DFT results

Task: estimate the PBE0 result for chalcopyrite AgGaSe2 (space group I-42d).
Answer: atomic volume 25.1 Å³ per atom
Measurements on it find a volume of 24.26 Å³/atom (diffraction).